Pb8Fe3F24 (P-1): theory against experiment

Volume
- experiment: 14.61 Å³/atom (diffraction)
- experiment: 14.64 Å³/atom (diffraction)
- calculated, r2SCAN+U: 14.58 Å³/atom